Calculated properties

| formula | symmetry | case | method | mean atomic volume [Å³ per atom] | expt. |
|---|---|---|---|---|---|
| zinc-blende CdSe | #216 | - | HSE06 hybrid DFT | 29.0 | CdSe (P63mc): volume = 28.05 Å³/atom (diffraction) |
| Al3SiCP2N | P1 | - | MACE-MPA-0 (machine-learned potential) | 15.0 | - |
| TiAl$_2$BaO$_6$ | #123 | - | r2SCAN meta-GGA | 10.3 | - |
| C$_5$FeSe$_5$ | #15 | biaxially strained by -1% in the (100) plane | r²SCAN+rVV10 | 24.4 | - |
| Ru$_7$Rh | #225 | - | GFN1-xTB (tight binding) | 14.1 | - |
| WCs$_2$OBr$_5$ | #107 | - | CHGNet 0.3.0 (machine-learned potential) | 37.5 | - |
| Cu2ZnSiS4 | Pc | -4.5% biaxial strain in the (001) plane | HSE06 hybrid DFT | 17.5 | unstrained Cu2ZnSiS4 (Pmn21): volume = 18.26 Å³/atom (296 K, diffraction) |
| Rh3Tl4 | R-3m | - | DFT-LDA | 18.9 | - |
| NbZr$_2$HfSe$_8$ | #10 | - | rev-vdW-DF2 | 24.0 | - |
| SnGeSeTe | #160 | biaxially strained by -1% in the (10-10) plane | MACE-MPA-0 (machine-learned potential) | 28.3 | - |
| In$_2$Ga$_2$P$_3$As | #119 | - | GFN1-xTB (tight binding) | 24.3 | - |
| Al$_4$Pt$_9$Pd$_3$ | #38 | - | r2SCAN meta-GGA | 14.7 | - |
| Ni$_5$Co$_5$Fe$_2$ | #12 | biaxially strained by +0.5% in the (010) plane | EAM (force field) | 11.1 | - |
| Sn$_2$Co$_2$Ag$_7$Sb | #164 | at 12 GPa | DFT (PBEsol) | 15.5 | - |
| VNb$_3$O$_{10}$ | #1 | biaxially strained by -1.6% in the (001) plane | PET-OMAD-S (machine-learned potential) | 11.3 | - |
| HgGeBi$_2$ | #122 | uniaxial strain ε = +0.8% along [110] | DFT (PBEsol) | 34.5 | - |